## CdPb4Se5 in I4/mmm, +2% biaxial strain in the (110) plane, other dimensions held
DFT-HSE06 results
computed bandgap energy: 0.97 eV

## C10H6As4O4 in Fmmm, biaxially strained by +2.4% in the (001) plane, cell otherwise fixed
HSE06+D3(BJ) results
computed bandgap energy: 0.00 eV

## Sn2VMo2Se10 in P-3m1
rVV10 results
N(E) within ~0.4 eV of E_F: 0.579 states/eV per atom
spin polarisation near the Fermi level: 25.40 %
largest single-site spin moment (m_max): 1.346 μB

## Sr2HfNiO6 in P4/mmm, (110)-plane biaxial strain: -2.25%
DFT (LDA) results
remark: doubtful: the average over energy may be far from the value at the Fermi level itself, and can even change the other way
N(E) within ~0.2 eV of E_F: 0.962 states/eV per atom

## Fe5Al3 in Im-3m, (001)-plane biaxial strain: +1%
PBEsol+SOC results
total magnetic moment per atom: 0.56 μB/atom

## Tl2HfBr5I in I4mm
r2SCAN+rVV10 results
V/N: 33.2 A^3/atom

## Sc5InN6 in P2/m
PET-MAD-S 1.6 (machine-learned potential) results
VRH shear modulus G: 145.4 GPa
E_Hill: 348.3 GPa
ν (Hill average): 0.197
longitudinal sound speed in the polycrystalline material: 8.701 km s⁻¹
polycrystalline transverse sound velocity: 5.343 km s⁻¹
Debye temperature derived from elastic moduli: 777.7 K

## Zn3STe2 in P1
PET-OMat-S (machine-learned potential) results
remark: without LO-TO splitting
highest-frequency Γ mode without LO–TO splitting: 280 1/cm

## Ni2AuZn in P4/mmm, at 2.5 GPa
HISS results
remark: doubtful: the cell isn't fully relaxed
N(E) within ~0.2 eV of E_F: 0.249 states/eV per atom
spin polarisation near the Fermi level: -11.08 %
largest single-site spin moment (m_max): 0.998 μB

## Cd6MgZnS6Se2 in Fmm2, (010)-plane biaxial strain: +3.6%
DFT-PBEsol results
electron effective mass: 0.11 m_0

## PdF2 in Fm-3m
rSCAN results
N(E) within ~0.2 eV of E_F: 1.863 states/eV per atom
average band velocity magnitude at E_F: 1.666 10⁵ m/s
ΔE relative to the rutile structure: 240.0 meV atom⁻¹

## Pb4Sn3Se2Te5 in R3m
PET-OMat-S (machine-learned potential) results
V/N: 32.8 A^3/atom

## Ba4PbO5 in I4/m
BLYP results
remark: doubtful: it includes the strain energy of another functional's geometry
enthalpy of formation: -2.39 eV atom⁻¹

## UCo2Ni2Sn in Imm2, (100)-plane biaxial strain: +3.6%
TM results
computed bandgap energy: 0.00 eV

## alpha-PbO2-type tin dioxide, uniaxial strain ∥ [001]: -1.2%
DFT-HSE06 results
V/N: 11.8 A^3/atom
expt.: unstrained SnO2 (P42/mnm): volume 11.91 Å³/atom (diffraction)

## WCoRu3 in Cm, uniaxial strain ∥ [001]: +1%
DFT-PBEsol results
computed bandgap energy: 0.00 eV

## Ga2Al4As3Sb3 in P3m1
DFT-PBEsol results
enthalpy of formation: -0.20 eV atom⁻¹

## ZrTi2PdNi3P4 in Pm, (001)-plane biaxial strain: -1.5%
DFT-r2SCAN results
N(E) within ~0.4 eV of E_F: 0.393 states/eV per atom
strain energy E_s: 6.090 meV atom⁻¹
mean in-plane stress σ_∥ (positive = tensile): -4.473 GPa

## Be2SnPbAs4 in I-4, at 1 GPa
DFT-HSE06 results
volumetric strain: -1.461 %

## Sr2Pt3LiSb4 in P-4m2
DFT-HSE06 results
remark: doubtful: it includes the strain energy of another functional's geometry
enthalpy of formation: -0.91 eV atom⁻¹

## Ti2TaAl3 in Cmmm
PET-MAD-S 1.6 (machine-learned potential) results
V/N: 16.2 A^3/atom

## Nb2VN3 in R32, uniaxial strain ∥ [1-100]: +1.6%
DFT-PBEsol results
V/N: 10.0 A^3/atom

## In5AlP4Sb2 in P3m1
PET-OMAD-S (machine-learned potential) results
VRH shear modulus G: 23.68 GPa
E_Hill: 62.28 GPa
elastic stiffness coefficient c11: 90.20 GPa
elastic stiffness coefficient c12: 40.50 GPa
elastic stiffness coefficient c13: 34.00 GPa
elastic stiffness coefficient c33: 109.0 GPa

## In3GaAl2As6 in Cm, (001)-plane biaxial strain: +2.4%
DFT-r2SCAN results
strong-absorption onset (α = 10 μm⁻¹): 1.972 eV
R at 589 nm: 37.01 %
index of refraction at 589 nm: 3.994
extinction coefficient at 589 nm: 0.651
index of refraction at 193 nm: 1.217
extinction coefficient at 193 nm: 2.575

## C14H12N2Te4 in P-1, at 2 GPa
HSE06+D3(BJ) results
computed bandgap energy: 0.00 eV

## LaFeSi3 in I4mm, uniaxial strain ∥ [110]: -4.5%
DFT-r2SCAN results
average strain perpendicular to the loading direction: 1.022 %

## CuAuAl2Se4 in I-4, at 1 GPa
DFT-HSE06 results
computed bandgap energy: 1.83 eV

## 4H-germanium, +4.5% shear deformation between [0001] and [11-20]
BLYP results
remark: without LO-TO splitting
highest-frequency Γ mode without LO–TO splitting: 256 1/cm
expt.: unstrained Ge (diamond, Fd-3m): highest zone-centre phonon 300.7 cm⁻¹ (single crystal, 298 K, Raman scattering)

## HfSnPtSe6 in R3, under an applied pressure of 3 GPa
rev-vdW-DF2 results
remark: doubtful: the gap is so narrow that the bands may be crossed or inverted
computed bandgap energy: 0.03 eV

## CoAl2Si2 in C2/m
mBEEF results
N(E) within ~0.2 eV of E_F: 0.275 states/eV per atom

## R-phase NiTi in P-3, +3.38% shear deformation between [0001] and [1-100]
HISS results
N(E) within ~0.4 eV of E_F: 0.610 states/eV per atom

## TiWRu3Co2Ni in I212121, under an applied pressure of 4 GPa
SCAN results
N(E) within ~0.4 eV of E_F: 0.885 states/eV per atom